LiGaCl₄ [I4̄, No. 82] | r²SCAN+rVV10, for one domain at 0 K | magnitude of the longitudinal piezoelectric coefficient d33 along c 0.0 pC/N
Y₂ReRu₃ [P6₃/mmc, No. 194] | r2SCAN | formation energy from the elements -0.30 eV atom⁻¹
Mn₃Pt [P4̄m2, No. 115] | r2SCAN | mean atomic volume 14.6 Å^3/atom; vs experiment: Mn3Pt (Pm-3m): volume 14.08 Å³/atom (diffraction)
HoPdPt₄ [F4̄3m, No. 216] | a learned potential, Reuss's bound at 300 K, on a structure that the potential relaxed and DFT didn't | MLIP-predicted bulk modulus (Reuss average) at 300 K 194.8 GPa
MnAgAs [P4/nmm] | HSE06 | calculated direct gap Eg^dir 0.89 eV
CsBiO2 [C2/c] | r²SCAN+rVV10 | theoretical density 6.63 g/cc | ΔE vs. competing phases -28 meV/atom | cohesive energy per atom 3.76 eV atom⁻¹
K₂PdPb [Fm3̄m, No. 225] | r2SCAN (remark: the magnetic order is undecided) | largest site-resolved magnetic moment 0.70 μ_B | Js 0.00 T | modulus of the electron spin polarization P(EF) 0.0 %
SrTeIF [P4/nmm, No. 129] | a learned potential, which relaxed it where DFT didn't | V (MLIP-relaxed) 29.77 Å^3/atom | formation energy of the structure optimised solely with a machine-learnt potential -2.298 eV atom⁻¹ | ΔE_hull from MLFF-only structural relaxation 73 meV/atom
Mg4Au3Bi [P4/mmm] | r2SCAN | theoretical density 9.42 g/cc | ΔE vs. competing phases 46 meV/atom | cohesive energy per atom 2.90 eV atom⁻¹ | total DOS at the Fermi energy 0.29 per eV per atom
Ag2WO4 [Cc] | r2SCAN | mean atomic volume 13.6 Å^3/atom
CsLiI2 [Cmc21] | r²SCAN, static, by perturbation theory | static-limit second-order nonlinear coefficient d for identical polarisations at the optimum orientation 0.39 pm/V | static Kurtz–Perry coefficient dKP 0.22 pm/V
BeSnB2O5 [P21/c] | r2SCAN | theoretical density 3.93 g/cc | ΔE vs. competing phases 17 meV/atom | cohesive energy per atom 6.13 eV atom⁻¹
PbLa₂S₄ [I4̄2d, No. 122] | a calculation of effective masses (r²SCAN on HSE06's structure, without spin-orbit coupling) | lowest hole effective mass in any crystal direction 1.02 m0 | mh* along the heaviest direction 11.54 m0 | splitting between the top two valence bands at the VBM 0.06 eV | minimum energy separation to the next conduction band for states near the CBM 0.37 eV | closest approach in energy of the top valence band to the next lower band around the VBM 0.00 eV | mean m* of the heavier charge carrier (r²SCAN) 1.47 m0
Lu₃Sc₂Ga₃O₁₂ garnet | r2SCAN | formation energy from the elements -3.22 eV atom⁻¹
SrCdSn₂O₆ [C2/m, No. 12] | HSE06 | magnetic moment per atom 0.00 μB/atom
Cs2ZrO3 [Cmcm] | HSE06 | calculated direct gap Eg^dir 5.41 eV | theoretical density 5.13 g/cc | ΔE vs. competing phases -57 meV/atom; vs experiment: density 5.2 g/cm³ (orthorhombic, theoretical (X-ray) density)